## PbLa2S4 (Cc)
r²SCAN+rVV10 results
remark: without LO-TO splitting
top zone-centre optical mode: 276 cm⁻¹

## SrHgO2 (#166)
HSE06 results
remark: without LO-TO splitting
top zone-centre optical mode: 667 cm⁻¹

## Sr2NF (#166)
r²SCAN results
remark: without LO-TO splitting
top zone-centre optical mode: 431 cm⁻¹

## Pb2SnF6 (P2/c)
r²SCAN results
remark: without LO-TO splitting
top zone-centre optical mode: 440 cm⁻¹

## Na3(SeO3)F (#160)
r²SCAN results
remark: without LO-TO splitting
top zone-centre optical mode: 825 cm⁻¹

## RbIO2F2 (Pca21)
r²SCAN+rVV10 results
remark: without LO-TO splitting
top zone-centre optical mode: 849 cm⁻¹

## K3Al2V3O12 (Ia-3d)
r²SCAN results
remark: without LO-TO splitting
top zone-centre optical mode: 932 cm⁻¹

## SnICl (#62)
r²SCAN+rVV10 results
remark: without LO-TO splitting
top zone-centre optical mode: 193 cm⁻¹

## KBiF6 (#132)
r²SCAN results
remark: without LO-TO splitting
top zone-centre optical mode: 587 cm⁻¹

## Sr2YSbO6 (#225)
r²SCAN+rVV10 results
remark: without LO-TO splitting
top zone-centre optical mode: 829 cm⁻¹

## RbCl5 (#8)
r²SCAN+rVV10 results
remark: without LO-TO splitting
top zone-centre optical mode: 465 cm⁻¹

## K2Lu2HfO6 (#12)
r²SCAN+rVV10 results
remark: without LO-TO splitting
top zone-centre optical mode: 603 cm⁻¹

## TlCuZrTe3 (#11)
r²SCAN results
remark: without LO-TO splitting
top zone-centre optical mode: 211 cm⁻¹

## K2CaBeF6 (#225)
r²SCAN results
remark: without LO-TO splitting
top zone-centre optical mode: 524 cm⁻¹

## BiTeBr (#62)
r²SCAN+rVV10 results
remark: without LO-TO splitting
top zone-centre optical mode: 154 cm⁻¹
measured: BiTeBr (ambient-pressure layered phase, BiTeI type, P3m1): highest zone-centre phonon = 152 cm⁻¹ (single crystal, 300 K, Raman spectroscopy)

## CuScSnS3 (#36)
r²SCAN results
remark: without LO-TO splitting
top zone-centre optical mode: 328 cm⁻¹

## half-Heusler ZrRhSb
r²SCAN+rVV10 results
remark: without LO-TO splitting
top zone-centre optical mode: 211 cm⁻¹

## low-pressure Mg3BN3
r²SCAN results
remark: without LO-TO splitting
top zone-centre optical mode: 1848 cm⁻¹

## RuOsSi2 (P21)
r²SCAN results
remark: without LO-TO splitting
top zone-centre optical mode: 466 cm⁻¹

## Sr3Cu2Sc2O5S2 (#139)
r²SCAN results
remark: without LO-TO splitting
top zone-centre optical mode: 745 cm⁻¹

## Na3TlCl4 (#221)
r²SCAN results
remark: without LO-TO splitting
top zone-centre optical mode: 157 cm⁻¹

## Na2Ge3P3 (C2/m)
r²SCAN+rVV10 results
remark: without LO-TO splitting
top zone-centre optical mode: 388 cm⁻¹

## TlGa(SO4)2 (#147)
r²SCAN results
remark: without LO-TO splitting
top zone-centre optical mode: 1263 cm⁻¹

## CaB2O4 (C2/c)
r²SCAN results
remark: without LO-TO splitting
top zone-centre optical mode: 1499 cm⁻¹